formula  symmetry  case  method  remark  theoretical E<sub>g</sub> [eV]  measured
Sn<sub>3</sub>Si<sub>3</sub>C<sub>4</sub>Ge<sub>2</sub>  P3m1  under an applied pressure of 20 GPa  PBE  -  0.00  -
TaNbWC3  P-62c  -  PBE  -  0.00  -
Zr<sub>2</sub>Ni<sub>2</sub>GeSi<sub>3</sub>  Pm  -  r²SCAN  -  0.00  -
Cs2PbCdBr6  Pmm2  -  PBE  -  0.63  -
SnS  Pnma  -  GW (G0W0 from PBE)  -  0.87  band gap = 1.1 eV (orthorhombic, approximate)
Ti  I4/mmm  -  PBEsol  -  0.00  Ti (hexagonal): band gap = 0 eV (a metal, no gap)
Bi2S3  -  sheet, +1.5% uniaxial strain along a shortest lattice vector  PBE  -  1.04  -
K<sub>5</sub>AgS<sub>3</sub>  P-62m  (0001) biaxial strain, ε = +1%  LDA  -  0.94  -
rhombohedral LaAlO<sub>3</sub>  -  -  HSE06  -  5.50  band gap = 5.5 eV (rhombohedral perovskite, single crystal, 300 K, VUV optical absorption)
rock-salt SrTe  -  (001) biaxial strain, ε = +0.8%  r²SCAN  -  2.17  unstrained SrTe (Fm-3m): smallest direct gap = 3.6 eV (optical spectroscopy)
rock-salt RbBr  Fm-3m  at 0.5 GPa  HSE06@PBE  -  5.46  RbBr (rock salt, Fm-3m) at ambient pressure: band gap = 7.2 eV (mostly low-temperature values)
W<sub>2</sub>MoO<sub>9</sub>  Cmmm  under uniaxial strain of -2% in the [010] direction  PBEsol  -  0.25  -
In<sub>2</sub>AlSb<sub>3</sub>  Imm2  -  HSE06@PBE  -  0.88  -
Cs<sub>2</sub>Tl<sub>2</sub>I<sub>3</sub>Cl<sub>3</sub>  R3m  (0001) biaxial strain, ε = +0.5%  PBE  -  0.61  -
CoAg  P-6m2  -  PBEsol  -  0.00  -
CuAsPCl  P3m1  -  GW (G0W0 from PBE)  doubtful: the step to a band edge, which was taken from another method's bands, may not hold here  0.43  -
TiO2  P3221  -  GLLB-SC  -  5.86  TiO2 (phase not stated): band gap = 3.0 eV (bulk)
rock-salt SnTe  Fm-3m  under an applied pressure of 1.5 GPa  PBE0  doubtful: the run may have ended in a false, metastable or unconverged electronic or spin state  0.64  SnTe (NaCl type, Fm-3m) at ambient pressure: band gap = 0.3 eV
ScTaO<sub>4</sub>  P-1  under uniaxial strain of +1% in the [100] direction  HSEsol  -  4.92  -
SnIn  Imma  -  r²SCAN  -  0.00  SnIn (phase not stated): band gap = 0 eV (a metal, no gap)
AlB7As8  Fmm2  -  PBE+D3(BJ)  -  0.29  -
CuGaAsCl  R3m  -  HSE06  -  0.00  -
Na<sub>6</sub>SbBi  P-6m2  under uniaxial strain of +0.5% in the [1-100] direction  HSE06  -  0.46  -
LiBaLaHf<sub>3</sub>O<sub>9</sub>  P3m1  -  HSE06@PBE  -  5.82  -